| Compound | Symmetry | System | Theory | Remark | Result | expt. |
|---|---|---|---|---|---|---|
| GaAlN2 | P4/mmm | neutral N vacancy (next to 2 Al and 4 Ga), under +0.8% of biaxial strain in the (001) plane, 32-atom cell, from the pure elements | GGA-PBEsol | - | formation energy 3.66 eV | - |
| Ca2ZrRuO6 | I4/m | - | WC | doubtful: it includes the strain energy of another functional's geometry | formation energy -2.72 eV per atom | - |
| Hf2PtCu(110) slab | P4/mmm | 7.0 Å thick film | r²SCAN | - | work function 4.02 eV | - |
| Ta6SnSb | Pm-3 | - | GGA-PBEsol | - | energy of mixing from Ta3Sb and Ta3Sn in the Pm-3n structure -4.465 meV/atom | - |
| ordered Mg0.5Zn0.5O(11-20) slab | P-6m2 | 8.8 Å thick film | LDA | - | surface energy 1.52 J/m² | - |
| Ge4Se3S | - | sheet | MS2 | - | electron affinity 3.38 eV | - |
| ordered Sn0.25Si0.75C | P-43m | N atom occupying a C lattice site, 1 out of 16 | LDA | doubtful: it includes the strain energy of another functional's geometry | substitution energy -1.12 eV | - |
| CoNiSi2(010) slab | Pmn2_1 | 5.2 Å thick film | MACE-MPA-0 (machine-learned potential) | - | surface energy 2.17 J/m² | - |
| ordered Mo0.75W0.25SSe | - | sheet | Stillinger-Weber (force field) | doubtful: the cell and its end members may not have kept one structure | energy of mixing from WSSe and MoSSe as such sheets 0.047 meV/atom | - |
| NiAs-type PdSb(11-20) slab | - | 6.1 Å thick film | LDA | - | density of states within about 0.2 eV of the Fermi level 0.647 states/eV per atom | - |
| TiSnGe4O12 | C2 | - | HSE03 | doubtful: it includes the strain energy of another functional's geometry | energy of mixing from TiGe2O6 and SnGe2O6 in the C2/c structure -1.197 meV/atom | - |
| Zn3STe2(11-20) slab | P3m1 | 4.1 Å thick film | GGA-PBEsol | - | ionization potential 5.60 eV | - |
| ordered LiIn0.5Al0.5Se2 | I-4 | Ga atom occupying an Al lattice site, 1 out of 4 | GGA-PBEsol | - | lattice constant a 5.922 Å; lattice constant c 11.19 Å; mean distance from the doped site to its 4 nearest neighbours 2.423 Å; change in volume per atom 0.148 % | - |
| SrS | - | (110) film, approximately 8 Å thick, with Ca on the outermost Sr sites | HSE06@PBE | - | ionization potential 5.35 eV | - |
| LaLuO3 | P3m1 | - | GGA-PBE | - | calculated band gap 4.22 eV | LaLuO3 (Pnma): optical gap 5.6 eV (at an unstated temperature, on a single crystal) |
| Ge2Si5 | R-3m | Ga atom occupying a Ge lattice site (next to 1 Ge and 3 Si), 25% Ga substitution | GGA-PBEsol | - | lattice constant a 3.876 Å; lattice constant c 67.05 Å; mean distance from the doped site to its 4 nearest neighbours 2.426 Å; change in volume per atom 0.191 % | - |
| PbGeAs2 | Cm | sheet, thickness 1 layer | r²SCAN | doubtful: it includes the strain energy of another functional's geometry | formation energy 0.12 eV per atom | - |
| Li2PdO2 | Immm | (010) surface, 7.6 Å film | GLLB-SC | - | calculated smallest direct gap 2.434 eV | - |
| ordered Hf0.5Ti0.5MoSi2 | Pm | neutral interstitial N, 32-atom host supercell | r²SCAN | - | density of states within about 0.4 eV of the Fermi level 0.502 states/eV per atom | - |
| tetragonal PbTiO3 | - | - | GGA-PBEsol | - | lattice constant a 3.876 Å | a = 3.904, c = 4.157 Å (295 K, experimental ambient value quoted from Joseph et al.) |
| RuCuAl | Fmmm | neutral Ru on the Cu site, relative to the pure elements, supercell of 24 atoms | AM05 | doubtful: it includes the strain energy of another functional's geometry | formation energy 0.56 eV | - |
| SnGe2SeTe2(010) slab | Cm | 10.4 Å thick film | r²SCAN | - | electron affinity 4.11 eV | - |
| SnPb3Ge4Si4 | Cm | - | r²SCAN | - | mean distance from Sn to its 4 nearest neighbours 2.757 Å; mean distance from Pb to its 4 nearest neighbours 2.708 Å | - |
| Ti2CN | Pmmn | Pb substituting for Ti (next to 2 C and 4 N), 25% Pb | GGA-PBE | - | density of states within about 0.4 eV of the Fermi level 0.369 states/eV per atom | - |